First-principles data

AlGaAs2 (Pmn21)
functional: PBE
density: 4.337 g/cm³
mean distance to the nearest neighbour: 2.481 Å
lattice constant a: 4.059 Å
lattice constant b: 8.114 Å
lattice constant c: 5.734 Å
mean distance from the As site to its 4 nearest neighbours: 2.484 Å

MoWO6 (P4cc), +2% biaxial strain in the (110) plane
functional: PBEsol
lattice constant a: 5.284 Å
lattice constant c: 8.135 Å
density: 5.495 g/cm³
mean distance to the nearest neighbour: 1.805 Å
shortest distance from O to its first shell of neighbours: 1.707 Å
longest distance from O to its first shell of neighbours: 1.914 Å

FeCoMnNi (Pmmm), -1% uniaxial strain along [100]
functional: MEAM (force field)
energy relative to the unstrained cell: 0.442 meV/atom
uniaxial stress, positive in tension: -1.216 GPa

TiHfO4 (P-4m2)
functional: SevenNet-0 (machine-learned potential)
volume: 10.7 Å³ per atom

Ni3Pd3CoMn (P-4m2)
functional: PBEsol
magnetic moment: 1.07 μB per atom

PtTe (P63/mmc), at 1 GPa
functional: PBEsol
density of states within about 0.2 eV of the Fermi level: 0.533 states/eV per atom
mean Fermi velocity: 6.893 10⁵ m/s

Cu3Au-type Rh3Hf
functional: PET-OMat-S (machine-learned potential)
formation energy: -0.75 eV per atom

AuPd3Ag3Sb (Pmmm)
functional: PBEsol
density of states within about 0.2 eV of the Fermi level: 0.336 states/eV per atom

MgAg2Sc (Fm-3m), -2.4% biaxial strain in the (110) plane
functional: PBE
density of states within about 0.2 eV of the Fermi level: 0.708 states/eV per atom
mean Fermi velocity: 4.852 10⁵ m/s
energy relative to the unstrained cell: 11.38 meV/atom
mean in-plane stress, positive in tension: -4.165 GPa

AlGaO3 (Pm-3m)
functional: PBEsol
formation energy: -1.62 eV per atom

Ag6NBr3 (Fm-3m)
functional: PET-OMat-S (machine-learned potential)
elastic constant C11: 57.25 GPa
elastic constant C12: 29.22 GPa
elastic constant C44: -1.35 GPa

LaBiIn2O6 (R32)
functional: PBE+D4
remark: doubtful: it includes the strain energy of another functional's geometry
formation energy: -2.00 eV per atom

GeF2 (P212121)
functional: rev-vdW-DF2
volume: 15.7 Å³ per atom
expt.: volume 16.73 Å³/atom (diffraction)

Pb7S4Se3 (R-3m), R-3m order with 29% unlike pairs
functional: PBE
calculated smallest direct gap: 0.456 eV

MoTiTe4 (P4/mmm)
functional: HSE06
calculated band gap: 0.00 eV

ScAlYLaO6 (R3)
functional: PBE
elastic constant C13: 56.28 GPa
elastic constant C33: 202.6 GPa
elastic constant C44: 47.58 GPa
Poisson's ratio (Hill average): 0.285
longitudinal speed of sound in a polycrystal: 6.641 km/s
transverse speed of sound in a polycrystal: 3.640 km/s

PbHgSe2 (R-3m)
functional: PBEsol
mean Fermi velocity: 5.192 10⁵ m/s

HfVGe2 (R-3m)
functional: PBEsol
magnetic moment: 0.12 μB per atom

Sn2SeTe (P4/mmm), +0.75% biaxial strain in the (100) plane
functional: MACE-MPA-0 (machine-learned potential)
energy relative to the unstrained cell: 0.747 meV/atom
mean in-plane stress, positive in tension: 0.525 GPa

bcc Sc
functional: PET-MAD-S 1.6 (machine-learned potential)
volume: 25.2 Å³ per atom
expt.: Sc (P63/mmc): volume 25.00 Å³/atom (diffraction)

Ag3Au5 (I4/mmm)
functional: PBEsol
formation energy: -0.06 eV per atom

BiSeCl (Pnma)
functional: PBE+D3(BJ)
hole mass (harmonic mean over directions): 1.139 m_e

PdHfGe (P4/nmm)
functional: r2SCAN
density: 10.94 g/cm³
mean distance to the nearest neighbour: 2.637 Å
lattice constant a: 4.036 Å
lattice constant c: 6.664 Å
mean distance from the Hf site to its 12 nearest neighbours: 2.877 Å

SnVS4, freestanding sheet, +1% uniaxial strain in its plane, at right angles to a shortest lattice vector
functional: PBEsol
lattice constant a: 3.390 Å
lattice constant b: 6.284 Å
mean distance to the nearest neighbour: 2.398 Å
height between the outermost atoms: 2.855 Å
shortest distance from S to its first shell of neighbours: 2.360 Å
longest distance from S to its first shell of neighbours: 2.595 Å

AlNb2Mo3Co7 (R3m)
functional: PBE
magnetic moment: 0.14 μB per atom

BiZnS (Pnma)
functional: LAK
remark: doubtful: it includes the strain energy of another functional's geometry
formation energy: -0.41 eV per atom

MoSeTe (P-3m1), -3.6% biaxial strain in the (0001) plane, other dimensions held
functional: PET-OMAD-S+D3(BJ) (machine-learned potential)
remark: without LO-TO splitting
highest zone-center phonon: 343 cm⁻¹

ilmenite-type TaLiO3
functional: SevenNet-0+D3(BJ) (machine-learned potential)
lowest optical phonon at the zone centre (negative if imaginary): 102.0 cm⁻¹

Li2AuAgSn2 (P-6m2)
functional: rSCAN
density of states within about 0.2 eV of the Fermi level: 0.252 states/eV per atom

TiZrN2 (P-6m2), started as P3m1
functional: SCAN
remark: doubtful: it includes the strain energy of another functional's geometry
formation energy: -1.82 eV per atom

CrW4 (R-3m), -3% biaxial strain in the (11-20) plane
functional: PBE
density of states within about 0.2 eV of the Fermi level: 0.549 states/eV per atom
energy relative to the unstrained cell: 48.55 meV/atom
mean in-plane stress, positive in tension: -17.62 GPa

Y2Sc3N5 (I4/mmm)
functional: PBEsol0
remark: doubtful: the step to a band edge, which was taken from another method's bands, may not hold here
calculated smallest direct gap: 1.692 eV